First-principles data

tetragonal LaVO4 (space group I41/amd); PBEsol; elastic constant C33 296.9 GPa; elastic constant C44 34.36 GPa; Poisson's ratio (Hill average) 0.364; longitudinal speed of sound in a polycrystal 5.886 km/s; transverse speed of sound in a polycrystal 2.721 km/s; elastic Debye temperature 370.6 K
HfZr2N3 (space group I4/mmm); PBEsol; elastic constant C33 600.3 GPa; elastic constant C44 123.7 GPa; Drude plasma energy (mean over directions) 8.021 eV; Drude plasma energy (in the basal plane) 8.595 eV; Drude plasma energy (along c) 6.727 eV; resistivity times mean free path, ρλ (mean over directions) 7.448 10⁻¹⁶ Ω m²
K4ZnP2 (space group R-3m); PBEsol; elastic constant C33 45.58 GPa; elastic constant C44 5.19 GPa; Poisson's ratio (Hill average) 0.291; longitudinal speed of sound in a polycrystal 3.874 km/s; transverse speed of sound in a polycrystal 2.103 km/s; elastic Debye temperature 217.1 K
wurtzite boron phosphide, external pressure of 4 GPa; PBEsol; elastic constant C33 492.8 GPa; elastic constant C44 136.2 GPa; Poisson's ratio (Hill average) 0.150; longitudinal speed of sound in a polycrystal 11.54 km/s; transverse speed of sound in a polycrystal 7.405 km/s; elastic Debye temperature 1079 K; vs expt.: BP (F-43m) at ambient pressure: Poisson's ratio 0.19, Debye temperature 985 K
Ti2ZrC3 (space group I4/mmm); PBEsol; elastic constant C33 527.4 GPa; elastic constant C44 158.8 GPa; Poisson's ratio (Hill average) 0.213; longitudinal speed of sound in a polycrystal 9.232 km/s; transverse speed of sound in a polycrystal 5.573 km/s; elastic Debye temperature 826.0 K
SiGe (space group P3m1); PBEsol; elastic constant C33 173.6 GPa; elastic constant C44 51.07 GPa; Poisson's ratio (Hill average) 0.215; Vickers hardness (empirical estimate) 8.631 GPa; longitudinal speed of sound in a polycrystal 6.326 km/s; transverse speed of sound in a polycrystal 3.812 km/s
NaP3 (space group R-3m); PBEsol; elastic constant C33 19.96 GPa; elastic constant C44 1.05 GPa; Poisson's ratio (Hill average) 0.440; longitudinal speed of sound in a polycrystal 3.146 km/s; transverse speed of sound in a polycrystal 1.034 km/s; elastic Debye temperature 112.2 K
GeSi3 (space group P-4m2); PBEsol; elastic constant C33 146.2 GPa; elastic constant C44 71.76 GPa; Poisson's ratio (Hill average) 0.222; Vickers hardness (empirical estimate) 9.007 GPa; longitudinal speed of sound in a polycrystal 7.268 km/s; transverse speed of sound in a polycrystal 4.345 km/s
dimanganese boride (space group I4/mcm); PBEsol; elastic constant C33 541.6 GPa; elastic constant C44 234.7 GPa; Poisson's ratio (Hill average) 0.266; longitudinal speed of sound in a polycrystal 8.752 km/s; transverse speed of sound in a polycrystal 4.938 km/s; elastic Debye temperature 801.3 K; vs expt.: Mn2B (phase not stated): Debye temperature 320 K (calorimetric, low-temperature specific heat)
GeSiC2 (space group P-4m2); PBEsol; elastic constant C33 351.3 GPa; elastic constant C44 213.3 GPa; Poisson's ratio (Hill average) 0.178; Vickers hardness (empirical estimate) 25.27 GPa; longitudinal speed of sound in a polycrystal 9.562 km/s; transverse speed of sound in a polycrystal 5.984 km/s
α-GeTe (space group R3m); PBEsol; elastic constant C33 56.39 GPa; elastic constant C44 41.05 GPa; Poisson's ratio (Hill average) 0.199; longitudinal speed of sound in a polycrystal 3.730 km/s; transverse speed of sound in a polycrystal 2.287 km/s; elastic Debye temperature 253.1 K; vs expt.: Poisson's ratio 0.27 (resonant ultrasound spectroscopy at room temperature), longitudinal speed of sound 3.3 km/s (polycrystal, resonant ultrasound spectroscopy), transverse speed of sound 1.8 km/s (polycrystal, resonant ultrasound spectroscopy), Debye temperature 205 K (trigonal, distorted NaCl, calorimetric, three-dimensional Debye fit, 50 K to room temperature)
MgZnO2 (space group P-6m2); PBEsol; elastic constant C33 223.0 GPa; elastic constant C44 83.97 GPa; Poisson's ratio (Hill average) 0.339; longitudinal speed of sound in a polycrystal 6.862 km/s; transverse speed of sound in a polycrystal 3.385 km/s; elastic Debye temperature 506.1 K
CoAgAl3 (space group P3m1); PBEsol; elastic constant C33 250.1 GPa; elastic constant C44 73.18 GPa; Drude plasma energy (mean over directions) 4.584 eV; Drude plasma energy (in the basal plane) 5.012 eV; Drude plasma energy (along c) 3.580 eV; resistivity times mean free path, ρλ (mean over directions) 16.47 10⁻¹⁶ Ω m²
Nb2W2CN (space group P4mm); PBEsol; elastic constant C33 566.4 GPa; elastic constant C44 151.0 GPa; Drude plasma energy (mean over directions) 5.044 eV; Drude plasma energy (in the basal plane) 5.552 eV; Drude plasma energy (along c) 3.828 eV; resistivity times mean free path, ρλ (mean over directions) 12.15 10⁻¹⁶ Ω m²
Cd2ZnS3 (space group I-4m2); PBEsol; elastic constant C33 86.27 GPa; elastic constant C44 29.81 GPa; Poisson's ratio (Hill average) 0.356; longitudinal speed of sound in a polycrystal 4.499 km/s; transverse speed of sound in a polycrystal 2.130 km/s; elastic Debye temperature 251.5 K
AgAl (space group P-3m1); PBEsol; elastic constant C33 175.3 GPa; elastic constant C44 21.39 GPa; Poisson's ratio (Hill average) 0.378; longitudinal speed of sound in a polycrystal 4.468 km/s; transverse speed of sound in a polycrystal 1.980 km/s; elastic Debye temperature 262.3 K
rutile tin dioxide, external pressure of 4 GPa; PBEsol; elastic constant C33 426.4 GPa; elastic constant C44 91.90 GPa; Poisson's ratio (Hill average) 0.321; vs expt.: SnO2 (P42/mnm) at ambient pressure: Poisson's ratio 0.29 (single crystal, Voigt-Reuss-Hill average of ultrasonic elastic constants); SnO2 (cassiterite (rutile structure), P42/mnm) at ambient pressure: C33 449.6 GPa (298 K), C44 103.1 GPa (298 K)
O3-NaRhO2 (space group R-3m), +1% (0001) biaxial strain; PBEsol; elastic constant C33 155.4 GPa; elastic constant C44 55.83 GPa; energy relative to the unstrained cell 1.924 meV/atom; mean in-plane stress, positive in tension 3.060 GPa; Poisson's ratio (Hill average) 0.259; longitudinal speed of sound in a polycrystal 5.998 km/s
Zn2SeTe (space group P-4m2); PBEsol; elastic constant C33 76.65 GPa; elastic constant C44 34.42 GPa; Poisson's ratio (Hill average) 0.303; longitudinal speed of sound in a polycrystal 4.040 km/s; transverse speed of sound in a polycrystal 2.147 km/s; elastic Debye temperature 243.8 K
Ti2NbCN2 (space group I4mm); PBEsol; elastic constant C33 595.4 GPa; elastic constant C44 159.9 GPa; Drude plasma energy (mean over directions) 6.900 eV; Drude plasma energy (in the basal plane) 7.899 eV; Drude plasma energy (along c) 4.248 eV; resistivity times mean free path, ρλ (mean over directions) 7.841 10⁻¹⁶ Ω m²
β-cristobalite-type germanium dioxide (space group I-42d); PBEsol; elastic constant C33 47.91 GPa; elastic constant C44 18.24 GPa; Poisson's ratio (Hill average) 0.232; longitudinal speed of sound in a polycrystal 3.744 km/s; transverse speed of sound in a polycrystal 2.212 km/s; elastic Debye temperature 289.0 K; vs expt.: GeO2 (amorphous): Poisson's ratio 0.192, longitudinal speed of sound 3.61 km/s (290 K); GeO2 (rutile, P42/mnm): transverse speed of sound 4.9 km/s (298 K); GeO2 (tetragonal, P42/mnm): Debye temperature 870 K
ilmenite-type magnesium titanate, external pressure of 5 GPa; PBEsol; elastic constant C33 289.4 GPa; elastic constant C44 89.70 GPa; Poisson's ratio (Hill average) 0.293; longitudinal speed of sound in a polycrystal 8.953 km/s; transverse speed of sound in a polycrystal 4.848 km/s; elastic Debye temperature 749.5 K; vs expt.: MgTiO3 (R-3) at ambient pressure: Debye temperature 687 K (from elastic constants, from the density and sound velocities measured by Liebermann); MgTiO3 (ilmenite structure, R-3) at ambient pressure: longitudinal speed of sound 8.38 km/s (polycrystal), transverse speed of sound 4.49 km/s (polycrystal)
CaNi2P2 (space group I4/mmm); PBEsol; elastic constant C33 237.3 GPa; elastic constant C44 95.85 GPa; Poisson's ratio (Hill average) 0.242; longitudinal speed of sound in a polycrystal 6.756 km/s; transverse speed of sound in a polycrystal 3.939 km/s; elastic Debye temperature 541.8 K
In2BP2As (space group I-4m2); LDA; elastic constant C33 147.7 GPa; elastic constant C44 42.92 GPa; Poisson's ratio (Hill average) 0.321; Vickers hardness (empirical estimate) 5.239 GPa; longitudinal speed of sound in a polycrystal 5.055 km/s; transverse speed of sound in a polycrystal 2.594 km/s
NbZrTi2N4 (space group P4/mmm); PBEsol; elastic constant C33 606.4 GPa; elastic constant C44 131.8 GPa; Poisson's ratio (Hill average) 0.250; longitudinal speed of sound in a polycrystal 8.832 km/s; transverse speed of sound in a polycrystal 5.099 km/s; elastic Debye temperature 773.9 K
RuNiSi4 (space group P4/mmm); PBEsol; elastic constant C33 228.6 GPa; elastic constant C44 72.96 GPa; Drude plasma energy (mean over directions) 5.095 eV; Drude plasma energy (in the basal plane) 5.416 eV; Drude plasma energy (along c) 4.383 eV; resistivity times mean free path, ρλ (mean over directions) 13.09 10⁻¹⁶ Ω m²
sodium bismuth sulfide (space group R-3m); PBEsol; elastic constant C33 60.00 GPa; elastic constant C44 25.65 GPa; Poisson's ratio (Hill average) 0.250; longitudinal speed of sound in a polycrystal 3.891 km/s; transverse speed of sound in a polycrystal 2.245 km/s; elastic Debye temperature 259.3 K
AlB2-type scandium diboride; PBEsol; elastic constant C33 379.6 GPa; elastic constant C44 195.3 GPa; Poisson's ratio (Hill average) 0.123; longitudinal speed of sound in a polycrystal 11.21 km/s; transverse speed of sound in a polycrystal 7.351 km/s; elastic Debye temperature 1118 K; vs expt.: Debye temperature 1020 K (AlB2 type)
Hf2TiC3 (space group P-3m1); r2SCAN; elastic constant C33 491.1 GPa; elastic constant C44 191.9 GPa; Drude plasma energy (mean over directions) 3.723 eV; Drude plasma energy (in the basal plane) 3.697 eV; Drude plasma energy (along c) 3.773 eV; resistivity times mean free path, ρλ (mean over directions) 26.00 10⁻¹⁶ Ω m²
Mo3ZrN4 (space group P-6m2); r2SCAN; elastic constant C33 545.2 GPa; elastic constant C44 113.6 GPa; Poisson's ratio (Hill average) 0.305; longitudinal speed of sound in a polycrystal 7.747 km/s; transverse speed of sound in a polycrystal 4.106 km/s; elastic Debye temperature 624.0 K
GaAlP2 (space group P3m1); PBEsol; elastic constant C33 180.5 GPa; elastic constant C44 38.50 GPa; Poisson's ratio (Hill average) 0.265; Vickers hardness (empirical estimate) 7.212 GPa; longitudinal speed of sound in a polycrystal 6.782 km/s; transverse speed of sound in a polycrystal 3.836 km/s
ferroelectric lithium tantalate; PBEsol; elastic constant C33 275.1 GPa; elastic constant C44 97.55 GPa; Poisson's ratio (Hill average) 0.216; longitudinal speed of sound in a polycrystal 5.825 km/s; transverse speed of sound in a polycrystal 3.505 km/s; elastic Debye temperature 526.6 K; vs expt.: C33 282.7 GPa (trigonal, single crystal, 293 K, ultrasonic), C44 94 GPa (trigonal, single crystal, constant electric field), Poisson's ratio 0.207 (trigonal, 298 K, Hill average of measured adiabatic single-crystal elastic constants), longitudinal speed of sound 6.16 km/s, transverse speed of sound 3.514 km/s (trigonal, 298 K, Hill average of single-crystal elastic constants), Debye temperature 504 K (from elastic constants, tantalum-rich crystal)